Computed values

formula; symmetry; functional; average volume per atom [Å³ per atom]; measured
BiCl3; Cmcm; r2SCAN+D4; 25.4; BiCl3 (Pna21): volume = 27.58 Å³/atom (diffraction)
SiO2; C2/m; r2SCAN meta-GGA; 18.6; volume = 19.57 Å³/atom (30 K, diffraction)
B4C; Cm; r2SCAN meta-GGA; 7.2; -
ZnB28N28; P321; r2SCAN+D4; 11.0; -
NaHoS2 (sodium holmium sulfide); R-3m, rhombohedral; r2SCAN+rVV10; 21.9; volume = 22.39 Å³/atom (293 K, diffraction)
YNbN2; P63/mmc; r2SCAN+rVV10; 12.1; -
thallium(I) tungstate (Tl2WO4); P-3m1, trigonal; r2SCAN meta-GGA; 20.0; -
K4H3Cl; Pm-3m, cubic; HSE06+D3; 24.8; -
Li7Si2 (lithium silicide); P-6m2, hexagonal; r2SCAN meta-GGA; 14.8; -
BaNi2Ge; P63/mmc; r2SCAN meta-GGA; 20.5; -
Hg4BClF3; P1; r2SCAN+rVV10; 20.8; -
TiMoO2(PO4)2; P4/n; r2SCAN+rVV10; 11.1; -
Lu-Ni-Ga compound LuNiGa4; Cmcm, orthorhombic; DFT (PBEsol); 16.1; -
Zr-Mo-Tc compound Zr2MoTc3; R-3m, rhombohedral; r2SCAN meta-GGA; 17.3; -
Lu-Y-Rh compound LuYRh2; Fm-3m, cubic; r2SCAN meta-GGA; 19.2; -
Pt-Cu-Al compound PtCu3Al8; Pm-3m, cubic; r2SCAN meta-GGA; 16.1; -
Rh-Ir-Pt-Al compound RhIr2PtAl4; P4/mmm, tetragonal; r2SCAN meta-GGA; 13.6; -
AuSbTe; P-3m1; r2SCAN+rVV10; 25.2; -
K3BN2; R-3c, rhombohedral; r2SCAN meta-GGA; 19.1; -
beryllium titanate (BeTiO3); Amm2, orthorhombic; r2SCAN meta-GGA; 11.7; -
ZrH2O; P63/mmc, hexagonal; vdW-DF3-opt2; 8.8; -
Zn3SiO5; R3m, rhombohedral; r2SCAN meta-GGA; 12.6; -
YSeI; Pmmn, orthorhombic; DFT (PBE); 40.8; -
YScP (yttrium scandium phosphide); Pnma, orthorhombic; DFT (PBEsol); 20.1; -
BaCaGe (barium calcium germanide); Pnma, orthorhombic; r2SCAN meta-GGA; 33.4; -
zinc perrhenate (ZnRe2O8); P-3m1, trigonal; r2SCAN meta-GGA; 16.3; -
W2MgLa2Ba2O12; R-3, rhombohedral; r2SCAN meta-GGA; 13.5; -
Rb2PdC2 (rubidium palladium carbide); Pnnm, orthorhombic; r2SCAN+rVV10; 25.9; Rb2PdC2 (P-3m1): volume = 26.30 Å³/atom (diffraction)
ZrAl2Te4Br2; P-3m1, trigonal; r2SCAN+D4; 33.1; -
YbGaAl; P-3m1; r2SCAN meta-GGA; 20.6; -
rhodium oxyhydroxide (RhO(OH)); R3m, rhombohedral; r2SCAN+D4; 9.2; -
Ba-Ir compound BaIr; P63/mmc, hexagonal; r2SCAN+rVV10; 29.7; -